When ordered TiI₁.₅Br₁.₅ [Pm] is calculated with PBE+D3(BJ), the maximum spin magnetic moment on a single atom is 0.133 μB.
We ran PW91 on EuMnSb2 [I4/mmm] (remark: not the ground state) and found that its maximum spin magnetic moment on a single atom is 6.687 μB.
When MgCdCu2O4 [Pm] (Pm order with 46% unlike pairs) is calculated with HSEsol, the maximum spin magnetic moment on a single atom is 0.761 μB.
When Sr3Mn6Si2 [I-42m] is calculated with PBE, the maximum spin magnetic moment on a single atom is 3.350 μB.
When cubic SrVO3 [Pm-3m] (spins ferromagnetic) is calculated with PBEsol (remark: doubtful), the maximum spin magnetic moment on a single atom is 0.179 μB.
We ran PBE+U on NiCrO₃ [R3] and found that its maximum spin magnetic moment on a single atom is 2.751 μB.
When a two-dimensional structure of CuSn₃O₄ is calculated with HSE03, the maximum spin magnetic moment on a single atom is 0.680 μB.
When a sheet of CuF2 is calculated with HSEsol, the maximum spin magnetic moment on a single atom is 0.805 μB.
We ran RPBE on MgMnF₄ [Cmmm] (uniaxially strained by +1% along [010]) and found that its maximum spin magnetic moment on a single atom is 4.673 μB, its E_strained − E_unstrained is 0.596 meV per atom and its axial stress under uniaxial loading (tensile positive) is 1.496 GPa.
We ran PBEsol on silver chromium disulfide (AgCrS₂) [R3m] (biaxial ε_∥ = -3%, (0001) plane) and found that its maximum spin magnetic moment on a single atom is 2.779 μB, its E_strained − E_unstrained is 12.89 meV per atom and its avg. in-plane stress (+ = tension) is -3.963 GPa. In the lab, AgCrS2 (R3m) shows an ordered moment of 2.66 μB (for Cr, at 1.5 K, by neutron diffraction, on a powder).
We ran PBE+U on EuRhAs₂ [Pnma] and found that its maximum spin magnetic moment on a single atom is 6.720 μB.
When CuMnO2 [P-1] (at 4.5 GPa) is calculated with HSE03, the maximum spin magnetic moment on a single atom is 3.759 μB. In the lab, CuMnO2 (triclinic low-temperature crednerite (C-1 setting), P-1) at ambient pressure shows an ordered moment of 3.03 μB (for Mn, 4 K, neutron powder diffraction).
We ran PBE on PdNi [Pmmn] (ferromagnetic (110) planes stacked antiferromagnetically) and found that its maximum spin magnetic moment on a single atom is 0.490 μB and its total energy relative to the FM-initialised calculation is 80.72 meV per Ni atom.
We ran PBEsol on ordered MnSe₀.₅Te₀.₅ [C222] (uniaxially strained by +2% along [001]) and found that its maximum spin magnetic moment on a single atom is 3.868 μB, its E_strained − E_unstrained is 0.626 meV per atom and its axial stress under uniaxial loading (tensile positive) is 0.402 GPa.
We ran PBEsol on La₂NiTiO₆ [P4/mmm] (remark: doubtful) and found that its maximum spin magnetic moment on a single atom is 0.270 μB. In experiments on La2NiTiO6 (P21/c), the ordered moment is 2.05 μB (for Ni, 1.5 K, neutron powder diffraction).
We ran PBE on manganese metagermanate (MnGeO₃) [R3c] (biaxial ε_∥ = -1.2%, (0001) plane) and found that its maximum spin magnetic moment on a single atom is 4.277 μB, its E_strained − E_unstrained is 3.983 meV per atom and its avg. in-plane stress (+ = tension) is -4.959 GPa. In the lab, unstrained MnGeO3 (orthopyroxene (enstatite type), Pbca) shows an ordered moment of 4.27 μB (for Mn, 4.2 K, first Mn sublattice, neutron diffraction).
We ran HSE06 on orthorhombic iron(II) selenide [Cmme] (biaxial ε_∥ = +1.5%, (001) plane) and found that its maximum spin magnetic moment on a single atom is 3.202 μB.
We ran r2SCAN on spinel zinc ferrite [Fd3̄m] and found that its maximum spin magnetic moment on a single atom is 4.140 μB. As measured, ZnFe2O4 (Fd-3m) has an ordered moment of 4 μB (spinel, for Fe, extrapolated to 0 K).
We ran WC on BaMnSb₂ [I4/mmm] (at a pressure of 8 GPa) and found that its maximum spin magnetic moment on a single atom is 3.615 μB. Measurements on BaMnSb2 (I4/mmm) find an ordered moment of 3.95 μB (for Mn, at 4 K, by neutron diffraction, on a single crystal).
When K₂Fe₂ZnO₄ [C2/c] is calculated with PBE+U, the maximum spin magnetic moment on a single atom is 3.650 μB.
When Ba₃LaMn₂O₈ [Amm2] is calculated with PBE+U, the maximum spin magnetic moment on a single atom is 3.650 μB.
We ran r2SCAN on a two-dimensional structure of vanadium(III) oxybromide (VOBr) (in the unit cell of TiOBr) and found that its maximum spin magnetic moment on a single atom is 1.882 μB.
We ran r2SCAN on Mn2SeO6 [P42/mnm] and found that its maximum spin magnetic moment on a single atom is 3.760 μB.
We ran PBE on TaCoP [Pnma] and found that its maximum spin magnetic moment on a single atom is 0.000 μB.